compound, symmetry, case, functional, cell volume per atom [Å^3/atom], experimental value
NbW3Se8, Imm2, -1.5% uniaxial strain along [001], GFN1-xTB (tight binding), 18.3, -
GaIn2As3, P3m1, -, DFT (PBE), 27.7, -
Ba2YNbO6, Fm-3m, -, RPBE, 15.8, volume = 14.99 Å³/atom (diffraction)
AlGa2In2As5, R3m, -, DFT (PBEsol), 24.9, -
α-CsPbI3, Pm-3m, -, DFT (PBEsol), 49.1, "CsPbI3 (Pnma): volume = 44.51 Å³/atom (295 K, diffraction)"
Pd2CsF5, Imma, -, PET-MAD-S 1.6 (machine-learned potential), 17.4, volume = 17.03 Å³/atom (diffraction)
Ga3AlO6, Cm, -2% uniaxial strain along [001], DFT (LDA), 10.0, -
sodium telluride, P63/mmc, -, SevenNet-l3i5 (machine-learned potential), 29.2, Na2Te (Fm-3m): volume = 32.60 Å³/atom (diffraction)
ordered Hf0.5Zr0.5O2, P-4m2, -1% biaxial strain parallel to (001), DFT (r2SCAN), 10.9, -
IrCu, P-6m2, -0.75% uniaxial strain along [1-100], PET-MAD-S 1.6 (machine-learned potential), 13.2, -
BiTeF, P63mc, -, DFT (LDA), 25.4, -
Ga4P2AsSb, Cm, -, PET-OMat-S (machine-learned potential), 23.7, -
Al2BiLaO6, R32, -, r²SCAN+D3(BJ)-ATM, 10.8, -
WTi3O8, Cm, -2.4% biaxial strain in the (001) plane, MACE-MPA-0 (machine-learned potential), 12.0, -
cubic germanium telluride, -, -, DFT (LDA), 25.4, volume = 26.81 Å³/atom (diffraction)
silicon carbide, P-6m2, -, DFT (PBEsol), 8.9, SiC (R3m): volume = 10.33 Å³/atom (diffraction)
t-zirconia, -, uniaxial strain ε = -2.4% along [001], DFT (PBEsol), 10.9, unstrained ZrO2 (P42/nmc): volume = 11.16 Å³/atom (diffraction)
MgPt6Li, P4/mmm, -, DFT (r2SCAN), 14.7, -
NbHfY2O7, Cm, -, DFT (r2SCAN), 13.5, -
CdHg3S2Te2, Cmm2, -, SevenNet-0 (machine-learned potential), 31.7, -
sodium lanthanum titanate, P4/mmm, uniaxial strain ε = -1.2% along [010], SevenNet-0 (machine-learned potential), 11.9, -
AlScTa2O8, P2, -, DFT (PBEsol), 10.8, -
SnGe2Se3, C2/m, pressurized to 6 GPa, PET-OMat-S (machine-learned potential), 22.1, -
tetragonal perovskite lead titanate, -, +0.8% biaxial strain parallel to (001), DFT (PBEsol), 12.5, unstrained PbTiO3 (P4mm): volume = 12.63 Å³/atom (diffraction)